DFT results

## MoPt (Pmma)
PBE0 results
average volume per atom: 15 Å³/atom

## tetragonal cadmium phosphide
revPBE+D3 results
average volume per atom: 23 Å³/atom
experimental value: Cd3P2 (Pn-3m): volume = 22.25 Å³/atom (diffraction)

## C14 ScFe2 (P63/mmc, hexagonal)
vdW-DF2 results
average volume per atom: 15 Å³/atom
experimental value: ScFe2 (Fd-3m): volume = 14.53 Å³/atom (diffraction)

## Ni3TeO6 (R3)
vdW-DF-cx results
average volume per atom: 10 Å³/atom
experimental value: volume = 10.37 Å³/atom (292 K, diffraction)

## orthorhombic SrSn2Se4 (Fdd2, orthorhombic)
vdW-DF2 results
average volume per atom: 34 Å³/atom
experimental value: volume = 28.99 Å³/atom (293 K, diffraction)

## pyrite-type OsS2 (Pa-3)
vdW-DF-cx results
average volume per atom: 15 Å³/atom
experimental value: volume = 14.79 Å³/atom (diffraction)

## NaCl-type praseodymium arsenide
rev-vdW-DF2 results
average volume per atom: 28 Å³/atom
experimental value: volume = 26.96 Å³/atom (diffraction)

## cubic cobalt(II,III) oxide (Co3O4) (Fd-3m, cubic)
MS2 results
average volume per atom: 9 Å³/atom
experimental value: volume = 9.43 Å³/atom (301 K, diffraction)

## spinel zinc thiochromite (Fd-3m, cubic)
rev-vdW-DF2 results
average volume per atom: 18 Å³/atom
experimental value: volume = 17.72 Å³/atom (diffraction)

## tetragonal scheelite bismuth vanadate
revPBE results
average volume per atom: 13 Å³/atom
experimental value: BiVO4 (Pbcn): volume = 13.46 Å³/atom (diffraction)

## monoclinic ZnB12O14(OH)10 (P21/c, monoclinic)
vdW-DF3-opt2 results
average volume per atom: 9 Å³/atom
experimental value: volume = 8.94 Å³/atom (296 K, diffraction)

## zinc-blende InP (F-43m)
GGA-PBEsol results
average volume per atom: 25 Å³/atom
experimental value: volume = 25.27 Å³/atom (diffraction)

## zircon-type LuVO4 (I41/amd)
HSE results
average volume per atom: 13 Å³/atom
experimental value: volume = 12.80 Å³/atom (298 K, diffraction)

## CrP4 (C2/c)
PBE0 results
average volume per atom: 16 Å³/atom

## CrB-type nickel monoboride
HSEsol results
average volume per atom: 8 Å³/atom
experimental value: volume = 8.02 Å³/atom (diffraction)

## CeB6 (Pm-3m)
r²SCAN results
average volume per atom: 10 Å³/atom
experimental value: volume = 10.12 Å³/atom (165 K, diffraction)

## trigonal cerium(III) oxide (Ce2O3) (P-3m1, trigonal)
HSE results
average volume per atom: 16 Å³/atom
experimental value: Ce2O3 (P321): volume = 15.80 Å³/atom (diffraction)

## hexagonal MnPtGa (P63/mmc, hexagonal)
optB88-vdW results
average volume per atom: 15 Å³/atom
experimental value: volume = 15.08 Å³/atom (diffraction)

## TlGaTe2 (I4/mcm)
LAK results
average volume per atom: 35 Å³/atom
experimental value: volume = 30.48 Å³/atom (diffraction)

## NdAlGe (I41md)
revTPSS results
average volume per atom: 22 Å³/atom

## L12 trinickel silicide
vdW-DF3-opt2 results
average volume per atom: 11 Å³/atom

## Heusler Co2MnGe
RPBE results
average volume per atom: 12 Å³/atom

## demicheleite-(Br) (bismuth sulfobromide)
HSEsol results
average volume per atom: 27 Å³/atom
experimental value: volume = 26.00 Å³/atom (diffraction)

## rock-salt lead sulfide
r2SCAN+D4 results
average volume per atom: 26 Å³/atom
experimental value: volume = 26.06 Å³/atom (250 K, diffraction)

## monoclinic tantalum tetrachloride (TaCl4) (C2/m, monoclinic)
PBE+D3 results
average volume per atom: 25 Å³/atom
experimental value: volume = 24.57 Å³/atom (diffraction)

## triclinic AgBiP2S6 (P-1, triclinic)
r²SCAN results
remark: it relaxed far from the starting structure
average volume per atom: 23 Å³/atom
experimental value: volume = 21.67 Å³/atom (293 K, diffraction)

## B20 CoSi (P213)
GGA-PBE results
average volume per atom: 11 Å³/atom

## tetragonal Hf3Si2 (P4/mbm, tetragonal)
PET-OMATPES (a learned potential that was trained on r2SCAN), at its own relaxed structure and not DFT's results
average volume per atom: 18 Å³/atom

## eskolaite (chromia)
LAK results
average volume per atom: 10 Å³/atom
experimental value: volume = 9.65 Å³/atom (diffraction)

## tetragonal EuIr2Si2 (I4/mmm, tetragonal)
AM05 results
average volume per atom: 17 Å³/atom
experimental value: volume = 16.78 Å³/atom (diffraction)

## tetragonal bismuth oxyiodide
B3LYP results
remark: it relaxed far from the starting structure
average volume per atom: 39 Å³/atom
experimental value: volume = 24.34 Å³/atom (295 K, diffraction)

## rock-salt SnTe (Fm-3m)
PBEsol, at 300 K with vibrations, on the crystal relaxed again in that results
average volume per atom: 32 Å³/atom
experimental value: volume = 31.55 Å³/atom (diffraction)